GaInKNaF6 (#216), +1.5% shear deformation between [001] and [110] by PET-OMat-S+D3(BJ) (machine-learned potential) (remark: without LO-TO splitting) => highest phonon wavenumber at q = 0 (without LO–TO splitting) 512 1/cm
Au7Ni (#225) by GGA-PBEsol (remark: without LO-TO splitting) => highest phonon wavenumber at q = 0 (without LO–TO splitting) 175 1/cm
LiRh2Zr (#123), +1.2% shear deformation between [110] and [001] by HSE (remark: without LO-TO splitting) => highest phonon wavenumber at q = 0 (without LO–TO splitting) 451 1/cm
V3MnP2 (#107) by PET-OMat-S (machine-learned potential) (remark: without LO-TO splitting) => highest phonon wavenumber at q = 0 (without LO–TO splitting) 420 1/cm
Hf3S2Se3Te (#156) by HSE06+D3(BJ) (remark: without LO-TO splitting) => highest phonon wavenumber at q = 0 (without LO–TO splitting) 317 1/cm
ZnRu2Cr (#225), at 10 GPa by r²SCAN (remark: without LO-TO splitting) => highest phonon wavenumber at q = 0 (without LO–TO splitting) 262 1/cm
stannite-type copper zinc germanium sulfide by SG4 (remark: without LO-TO splitting) => highest phonon wavenumber at q = 0 (without LO–TO splitting) 371 1/cm
NiHfSi2 (#129) by PET-OMat-S (machine-learned potential) (remark: without LO-TO splitting) => highest phonon wavenumber at q = 0 (without LO–TO splitting) 378 1/cm
Y2SbTe (P4/mmm), on the lattice of In2SbTe by r²SCAN (remark: without LO-TO splitting) => highest phonon wavenumber at q = 0 (without LO–TO splitting) 188 1/cm
Zn2STe (#156) by GGA-PBEsol (remark: without LO-TO splitting) => highest phonon wavenumber at q = 0 (without LO–TO splitting) 326 1/cm
As2GeO5 (#36) by r²SCAN (remark: without LO-TO splitting) => highest phonon wavenumber at q = 0 (without LO–TO splitting) 937 1/cm
Ga5InSb3As3 (#156) by GGA-PBEsol (remark: without LO-TO splitting) => highest phonon wavenumber at q = 0 (without LO–TO splitting) 249 1/cm
AgHg2GaTe4 (I-42m), +2.4% biaxial strain in the (001) plane by r²SCAN (remark: without LO-TO splitting) => highest phonon wavenumber at q = 0 (without LO–TO splitting) 191 1/cm
AgRb5O2Te (#123) by r²SCAN (remark: without LO-TO splitting) => highest phonon wavenumber at q = 0 (without LO–TO splitting) 522 1/cm
ZnMg3O4 (#6) by GGA-PBEsol (remark: without LO-TO splitting) => highest phonon wavenumber at q = 0 (without LO–TO splitting) 548 1/cm
Al2ZnSeTe3 (#1), -2.25% [001] uniaxial strain by GGA-PBEsol (remark: without LO-TO splitting) => highest phonon wavenumber at q = 0 (without LO–TO splitting) 346 1/cm
TaNb3PN3 (Cm) by r²SCAN (remark: without LO-TO splitting) => highest phonon wavenumber at q = 0 (without LO–TO splitting) 544 1/cm
Hg3ZnS3Se (P3m1), on the lattice of Cd3ZnS3Se by MACE-MPA-0 (machine-learned potential) (remark: without LO-TO splitting) => highest phonon wavenumber at q = 0 (without LO–TO splitting) 296 1/cm
Ga2AlB2Sb5 (Cm) by GGA-PBEsol (remark: without LO-TO splitting) => highest phonon wavenumber at q = 0 (without LO–TO splitting) 529 1/cm
CuLu3O6 (#2), +3% [100] uniaxial strain by GGA-PBEsol (remark: without LO-TO splitting) => highest phonon wavenumber at q = 0 (without LO–TO splitting) 629 1/cm
PbSi3Ge4 (#160), -2.25% biaxial strain in (0001), no Poisson relaxation by r²SCAN (remark: without LO-TO splitting) => highest phonon wavenumber at q = 0 (without LO–TO splitting) 406 1/cm
TaBiCa2O6 (#148) by GGA-PBEsol (remark: without LO-TO splitting) => highest phonon wavenumber at q = 0 (without LO–TO splitting) 743 1/cm
ZnAuNiY (#160), (0001) in-plane biaxial strain of +0.75% by GGA-PBEsol (remark: without LO-TO splitting) => highest phonon wavenumber at q = 0 (without LO–TO splitting) 212 1/cm
Ti4Ni3Cu (Pmmm) by r²SCAN (remark: without LO-TO splitting) => highest phonon wavenumber at q = 0 (without LO–TO splitting) 283 1/cm
VLi3Se2Te2 (#35) by GAM (remark: without LO-TO splitting) => highest phonon wavenumber at q = 0 (without LO–TO splitting) 390 1/cm
Ti2NbC (C2/m) by r²SCAN (remark: without LO-TO splitting) => highest phonon wavenumber at q = 0 (without LO–TO splitting) 644 1/cm
tetradymite-type Sb2SeTe2, +4.5% shear deformation between [1-100] and [0001] by PET-OMAD-S+D3(BJ) (machine-learned potential) (remark: without LO-TO splitting) => highest phonon wavenumber at q = 0 (without LO–TO splitting) 176 1/cm; vs experimental value: unstrained Sb2SeTe2 (rhombohedral tetradymite-type, R-3m): highest zone-centre phonon = 168 cm⁻¹ (300 K, polarised micro-Raman)
Zn3Hg2S2Te3 (#44) by r²SCAN (remark: without LO-TO splitting) => highest phonon wavenumber at q = 0 (without LO–TO splitting) 270 1/cm
In4NPAs2 (#111) by HSE12s (remark: without LO-TO splitting) => highest phonon wavenumber at q = 0 (without LO–TO splitting) 438 1/cm
CaB2C2 (#140) by r²SCAN (remark: without LO-TO splitting) => highest phonon wavenumber at q = 0 (without LO–TO splitting) 1297 1/cm
half-Heusler BiMgCu, at 3 GPa by SG4 (remark: without LO-TO splitting) => highest phonon wavenumber at q = 0 (without LO–TO splitting) 217 1/cm
CrHf2N (#194) by HSE (remark: not the ground state; doubtful; without LO-TO splitting) => highest phonon wavenumber at q = 0 (without LO–TO splitting) 526 1/cm